DFT results

SCAN gives CrPt2In (P4/mmm) (-1.2% biaxial strain in the (001) plane) a calculated band gap of 0.00 eV.
r2SCAN meta-GGA gives RbLiPtF6 (rubidium lithium platinum fluoride) (P-31m, no. 162) an energy relative to the P312 order of 596.9 meV/atom.
TM predicts that WS3 (tungsten sulfide) (Pbcn, no. 60) has a hole mass (harmonic mean over directions) of 1.139 m_e.
r2SCAN meta-GGA predicts that Hf4Ir3Au (Pm) has a mean distance from the Ir site to its 9 nearest neighbours of 2.824 Å.
PET-OMAD-S (machine-learned potential) predicts that SrAlGe (strontium aluminum germanide) (P-6m2, no. 187) has a volume of 24.7 Å³ per atom.
rev-vdW-DF2 gives Cd2Al2S4Se (P-3m1) a volume of 21.9 Å³ per atom.
mBEEF gives AgCuIn4 intermetallic (C2/m, no. 12) (remark: doubtful: it includes the strain energy of another functional's geometry) a formation energy of 0.00 eV per atom.
TM gives TiCuPd (P6/mmm) (remark: doubtful: it includes the strain energy of another functional's geometry) a formation energy of -0.17 eV per atom.
DFT-LDA gives Bi2Te3-type In2Te3 (sheared by +6.75% between the [1-100] and [11-20] axes) a density of states within about 0.2 eV of the Fermi level of 0.334 states/eV per atom.
DFT-LDA gives HfSnPt2Te8 (hafnium tin platinum telluride) (P2/m, no. 10) a density of states within about 0.4 eV of the Fermi level of 0.406 states/eV per atom.
DFT (PBEsol) predicts that AgBaCoH6 (silver barium cobalt hydride) (F-43m, no. 216) has a lowest optical phonon at the zone centre (negative if imaginary) of -295.4 cm⁻¹, a mean electronic relative permittivity of 5.858, a long-wavelength refractive index (mean over directions) of 2.420 and a birefringence (extraordinary less ordinary index) of 0.000.
DFT (PBEsol) gives HfTiNbGa intermetallic (P4mm, no. 99) (lattice fixed to that of HfTiNbSn) an elastic Debye temperature of 257.6 K.
M06-2X gives ordered Sr2Sn0.5Ge0.5O4 (Cmmm, no. 65) a calculated band gap of 8.00 eV.
PET-OMat-S (machine-learned potential) predicts that CeNiAs2 (P4/nmm) has an elastic constant C44 of 66.15 GPa, a Poisson's ratio (Hill average) of 0.268, a longitudinal speed of sound in a polycrystal of 4.640 km/s, a transverse speed of sound in a polycrystal of 2.611 km/s and an elastic Debye temperature of 324.2 K.
AM05 gives AgRu intermetallic (P4/mmm, no. 123) a calculated band gap of 0.00 eV.
vdW-DF2 predicts that Nb6AgAu3 intermetallic (Amm2, no. 38) (remark: doubtful: it includes the strain energy of another functional's geometry) has a formation energy of 0.03 eV per atom.
r2SCAN meta-GGA gives SnZrLaKO6 (I-4, no. 82) (-2% biaxial strain parallel to (110)) (remark: doubtful) an electron effective mass of 1.04 electron masses.
WC predicts that GeSi3C3Sn (P3m1, no. 156) ([0001] axis strained uniaxially by -3%) has a density of states within about 0.4 eV of the Fermi level of 0.108 states/eV per atom.
r2SCAN meta-GGA gives HfWO5 (hafnium tungsten oxide) (C2/m, no. 12) (uniaxially strained by +1% along [001], zero transverse strain) a hole mass (harmonic mean over directions) of 2.177 m_e, an energy relative to the unstrained cell of 1.357 meV/atom and a uniaxial stress, positive in tension of 3.484 GPa.
HSE06+D3 predicts that C10H10F6ClN2P (C2/m, no. 12) (sheared by +1.5% between the [100] and [010] axes) has an electron effective mass of 3.42 electron masses.
r2SCAN meta-GGA gives Al4GaAs5 (I-4) a formation energy of -0.60 eV per atom.
HSE06 hybrid DFT gives stannite-type ZnCu2GeSe4 ([110] axis strained uniaxially by +2%) a calculated band gap of 0.80 eV. In experiments on unstrained ZnCu2GeSe4 (phase not stated), the band gap is 1.6 eV (direct).
DFT-LDA gives Sb2Se2Te (R-3m, no. 166) a volume of 27.1 Å³ per atom. As measured, Sb2Se2Te (R3m) has a volume of 28.79 Å³/atom (diffraction).
DFT-LDA gives Cd4Mg2Se4TeS (Cm, no. 8) (remark: doubtful: it includes the strain energy of another functional's geometry) a formation energy of -0.73 eV per atom.
r2SCAN meta-GGA gives Sn6Ge7Pb3 (Pm, no. 6) (at 2 gigapascals) a longest distance from Sn to its first shell of neighbours of 2.825 Å and a change in volume of -3.855 %.
TPSS predicts that Mg6Si2NF (Fm-3m, no. 225) (-1.6% biaxial strain parallel to (111)) has a calculated band gap of 0.00 eV.
DFT (PBEsol) gives Fe3In2Si4 (iron indium silicide) (Cmcm, no. 63) a volume of 13.6 Å³ per atom.
B3PW91 gives ordered In0.5Ga0.25Al0.25N (Amm2, no. 38) ([100] axis strained uniaxially by -1%) a calculated band gap of 2.17 eV.
r2SCAN meta-GGA gives Sn4Si7C (Pm) a shortest distance from C to its first shell of neighbours of 1.917 Å and a longest distance from C to its first shell of neighbours of 1.917 Å.
MACE-MPA-0 (machine-learned potential) predicts that ordered Hf0.5Ti0.5WSi2 (Pmmm, no. 47) (remark: without LO-TO splitting) has a highest zone-center phonon of 367 cm⁻¹.
DFT-LDA gives ordered Ba0.5Sr0.25Ca0.25S (Imma, no. 74) (remark: doubtful: it includes the strain energy of another functional's geometry) an energy relative to the P2/m order of 0.060 meV/atom.
r2SCAN+D3(BJ) predicts that O (R-3m) (at 1.5 GPa) has a volume of 14.5 Å³ per atom.